Calculated properties

Y2S2Se [P-3m1, trigonal] by HSE03 → computed direct gap Eg,dir 2.471 eV
AsI3 [P-31m] by DFT (LDA) → computed direct gap Eg,dir 1.863 eV
GeSi2O6 [C2] by GLLB-SC → computed direct gap Eg,dir 8.004 eV
Li5PS4Cl2 [Amm2, orthorhombic], -0.5% biaxial strain in the (001) plane by GLLB-SC → computed direct gap Eg,dir 4.803 eV
ordered Ge1.5Sn1.5N4 [P-6, hexagonal], at 10 GPa by HSEsol → computed direct gap Eg,dir 2.126 eV
Tl2FBr [P4/mmm] by WC → computed direct gap Eg,dir 1.264 eV
InAlP2 [P-4m2], -0.5% uniaxial strain along [001] by r2SCAN+rVV10 → computed direct gap Eg,dir 2.087 eV; vs experimental value: Al0.5In0.5P (alloy, F-43m): smallest direct gap 2.69 eV (film, 5 K)
niningerite (MgS) by GW (G0W0@PBE) → computed direct gap Eg,dir 5.281 eV
ordered Sn0.0625Si0.4375Ge0.5 [Cm, monoclinic] by DFT-r2SCAN → computed direct gap Eg,dir 0.690 eV
Sr2ZrSnO6 [I4/m, tetragonal], +2% biaxial strain in the (110) plane, other dimensions held by DFT-HSE06 → computed direct gap Eg,dir 5.568 eV
InGa3Se3S [P3m1], +1.2% biaxial strain in the (0001) plane by HSE06@PBE → computed direct gap Eg,dir 1.229 eV
B1 NaI, +1.2% biaxial strain in the (001) plane by GW (G0W0@LDA) → computed direct gap Eg,dir 5.616 eV; vs experimental value: unstrained NaI (Fm-3m): band gap 5.89 eV